First-principles data

## CsAlC2S6 [R-3]
PBEsol+D3(BJ) results
volume: 23.0 Å^3/atom

## scheelite-type HfSiO₄ [I4₁/a], (110)-plane biaxial strain: -1.2%
OFR2 results
volume: 9.5 Å^3/atom
expt.: unstrained HfSiO4 (I41/amd): volume 10.73 Å³/atom (diffraction)